Computed values

At the EAM (force field) level, trigonal W2Al [P-3m1] shows a lowest optical-branch frequency at the BZ center (negative for an imaginary mode) of 118.5 cm⁻¹.

According to EV93, orthorhombic ZrSi2C3 [Imm2] has an effective mass of electrons of 0.35 m_e.

At the r2SCAN+D3(BJ) level, CdZn3Se2Te2 [R3m] (+2.25% uniaxial strain along [11-20], other dimensions held) shows a calculated electronic band gap of 0.42 eV.

At the MACE-MPA-0 (machine-learned potential) level, CaAl2SnO6 [R3] (remark: without LO-TO splitting) shows a highest-frequency Γ mode without LO–TO splitting of 694 cm⁻¹.

According to rVV10, trigonal AlSiS3 [P-31m] has a hole conductivity effective mass (directional harmonic mean) of 1.259 m_e, an isotropic shear modulus μ (Hill approximation) of 20.75 GPa, an isotropic Young's modulus in the Voigt–Reuss–Hill (VRH) scheme of 53.26 GPa, an elastic constant C11 of 154.9 GPa and an elastic constant C12 of 40.97 GPa.

According to HSE06, trigonal CsPbInCl6 [P312] (-0.8% strain applied along the [11-20] axis) has a calculated minimum vertical band gap of 4.813 eV, an E_strain of 0.078 meV atom⁻¹ and an axial stress under uniaxial loading (tensile positive) of -0.082 GPa.

At the PBEsol level, SrMgAgSn2 [I-4m2] shows a lowest optical-branch frequency at the BZ center (negative for an imaginary mode) of 38.74 cm⁻¹, a phonon resistivity ρ_ph perpendicular to c at room temperature of 12.57 μΩ·cm, a c-axis resistivity due to electron-phonon scattering at room temperature of 18.59 μΩ·cm, a total EPC strength λ of 0.211 and an electronic mean free path ℓ at room temperature of 18.27 nm.

At the HSE06 level, orthorhombic InTiZnGa [Pmmm] shows a calculated electronic band gap of 0.00 eV.

According to PBEsol, tetragonal MoCo4 [I4/m] has a heat of formation of 0.03 eV per atom.

According to HLE16, monoclinic Te2SeSO8 [Cm] (+3% (010) biaxial strain, out-of-plane dimension fixed) has a calculated minimum vertical band gap of 3.394 eV.

According to HSE06+D3, tetrafluoromethane phase II (under an applied pressure of 4 GPa) (remark: doubtful: the pseudopotential, basis or grid may have caused an error) has an atomic volume of 10.5 Å³ per atom. In experiments on CF4 (C2/c) at ambient pressure, the volume is 13.32 Å³/atom (diffraction).

According to PET-OMat-S (machine-learned potential), rhombohedral SrAl2Sb2 [R-3m] has a bulk modulus of 42 GPa.

At the rSCAN level, orthorhombic RuCu3 [Pmmm] (at the lattice parameters of RuIr3) shows a calculated electronic band gap of 0.00 eV.

At the HSE06@PBE level, NaP3 [R-3m] shows a calculated electronic band gap of 1.26 eV.

At the evGW0@r2SCAN level, tetragonal ordered AuBr0.5I0.5 [P-421m] shows a calculated minimum vertical band gap of 2.721 eV.

According to PBEsol on HSE06 bands with spin–orbit coupling, orthorhombic CdZnSeTe [Pmm2] ((001) biaxial strain, ε = +2%) has an orientation-averaged electron mobility at room temperature of 840.2 cm2/V·s, a μ_n (∥ strain plane, avg., 300 K) of 835.4 cm2/V·s, a mobility of electrons along the normal to the strained plane at room temperature of 849.7 cm2/V·s, a p-type carrier mobility at room temperature (orientational average) of 102.9 cm2/V·s, a 300 K average hole mobility in the plane of the applied strain of 118.7 cm2/V·s and a μ_p normal to the strained plane at room temperature of 71.37 cm2/V·s.

According to r2SCAN, monoclinic NaTlFe2Se4 [C2] (at the lattice parameters of NaTlFe2S4) (remark: doubtful: it relaxed to a cell whose proportions differ from the given one's by over 8%) has a magnetic moment of 0.00 μB per atom.

At the r2SCAN level, orthorhombic ordered Ta0.5Nb1.5Ni [Amm2] shows an atomic volume of 15.4 Å³ per atom.

At the HSE06 level, trigonal SnPtS3Te [P3m1] shows a calculated electronic band gap of 0.00 eV.

According to PBEsol, HfZr2C [Cmmm] has a calculated electronic band gap of 0.00 eV.

At the r2SCAN level, hexagonal BaZnGe [P63/mmc] (at the lattice parameters of CaZnGe) shows a density of states within about 0.2 eV of the Fermi energy of 0.118 states/eV per atom.

According to r2SCAN, monoclinic Au2Sc2SeS3 [Cm] has an atomic volume of 25.1 Å³ per atom.

At the AM05 level, rhombohedral Hf2V3Mn [R-3m] shows a density of states within about 0.2 eV of the Fermi energy of 1.209 states/eV per atom.

According to PET-OMat-S (machine-learned potential), hcp cobalt (+1% strain applied along the [1-100] axis) has an E_strain of 0.804 meV atom⁻¹ and an axial stress under uniaxial loading (tensile positive) of 2.368 GPa.

According to PBEsol, 2H-SiC [P63mc] (+2.25% shear strain between [11-20] and [1-100]) has an ε(0) of 10.7. Experimentally, unstrained SiC (phase not stated) has a static permittivity of 9.7 (substrate material).

According to optB88-vdW, rhombohedral NbIr3Si4 [R3] (remark: doubtful: it includes the strain energy of another functional's geometry) has a heat of formation of -0.41 eV per atom.

At the optB86b-vdW+U level, trigonal MnNiPdO6 [P312] shows an atomic volume of 10.7 Å³ per atom.

At the optB88-vdW level, monoclinic titanium diselenide [P21/c] shows an atomic volume of 21.4 Å³ per atom. As measured, TiSe2 (P-3m1) has a volume of 21.80 Å³/atom (diffraction).

At the r2SCAN+D3(BJ) level, monoclinic MgCdVO4 [Cm] shows an atomic volume of 12.1 Å³ per atom.

At the TM level, MgCd [P4/mmm] (on the lattice of PdCd) shows a calculated electronic band gap of 0.00 eV.

At the PET-MAD-S 1.6 (machine-learned potential) level, tetragonal MgScNO [P4/mmm] (+2.4% strain applied along the [001] axis) shows an atomic volume of 10.7 Å³ per atom.

At the mBEEF level, hexagonal ordered Sn0.25Si0.75 [P-6m2] (+1% strain applied along the [0001] axis) shows an atomic volume of 23.5 Å³ per atom.